formula; symmetry; case; theory; calculated band gap [eV]; experiment
AlInGa₂As₄; P-42m; -; GW (G₀W₀@PBE); 1.2; -
PtS₂; Pnnm; (001) surface, 3.7 Å thin film; revPBE; 1.0; bulk PtS2 (P-3m1): band gap 0.7 eV (powder, quoted from Hulliger)
Na3As-type Rb₃As; -; (0001) surface, 10.9 Å thin film; LDA; 0.0; -
alpha-cristobalite SiO₂; P4₁2₁2; -; r²SCAN; 6.3; SiO2 (quartz, P3121): band gap 9.0 eV (approximate)
Fe₂PtNi; Pmmm; -; GGA-PBE; 0.0; -
Mo; -; (111) film, about 10 Å thick, with Ag for the outermost Mo; GGA-PBE; 0.0; -
SnSi₂Ge₃; Imm2; (010) surface, d_slab = 6.1 Å, hydrogen termination; GLLB-SC; 1.7; -
NiAg₃; Pm-3m; (111) surface, 9.2 Å thin film; GGA-PBEsol; 0.0; -
LiCl; P6₃mc; (10-10) surface, 10.2 Å thin film; HSE; 7.1; bulk LiCl (NaCl structure, Fm-3m): band gap 9.4 eV
InGa₂SbAs₂; P3m1; (11-20) surface, 10.7 Å thin film; GGA-PBE; 0.7; -
ordered InSe₀.₅S₀.₅; P6₃mc; sheet, number of layers: 2; HSE06@PBE; 1.8; -
Hf₂PbSi; Pmn2₁; (100) surface, 4.0 Å thin film; HSE; 0.0; -
Cs₂Pb₂Cl₃I₂Br; Pmmm; -; HSE; 1.9; -
Si2N2O; Cmc21; -; LDA; 5.0; -
Sn; -; (111) film, about 8 Å thick, with Ge for the outermost Sn; HSE; 0.0; -
TiCrO₄; Cmmm; (010) surface, 9.7 Å thin film; WC; 0.0; -